DFT results

Measurements on unstrained BaTiO3 (Amm2) find a volume of 12.87 Å³/atom (diffraction). When BaTiO3 (barium titanate) (Amm2, #38) ((100) in-plane biaxial strain of -1.2%) is calculated with GGA-PBE, the cell volume per atom is 13.3 A^3/atom.
We ran GGA-PBEsol on SnPbGe2 (P-4m2, #115) and found that its cell volume per atom is 30.0 A^3/atom.
When Pd (Fm-3m) is measured, the volume is 14.75 Å³/atom (diffraction). When Pd (palladium) (Fm-3m, #225) is calculated with LAK, the cell volume per atom is 16.4 A^3/atom.
When Ti2CSe2 (I4/mmm, #139) (pressurized to 6 GPa) is calculated with r2SCAN+D3(BJ), the cell volume per atom is 17.0 A^3/atom.
When Ta2NbP3 (P-6, #174) is calculated with GGA-PBEsol, the cell volume per atom is 17.5 A^3/atom.
When FeCo3Ni (R3m, #160) is calculated with PET-OMat-S (machine-learned potential), the cell volume per atom is 11.0 A^3/atom.
When In4PAs2Sb (R3m) (+1% biaxial strain in the (0001) plane) is calculated with SevenNet-l3i5 (machine-learned potential), the cell volume per atom is 30.9 A^3/atom.
We ran rigid-ion Morse (force field) on ordered Ba0.5Sr0.5TiO3 (P4mm, #99) (remark: doubtful) and found that its cell volume per atom is 12.4 A^3/atom.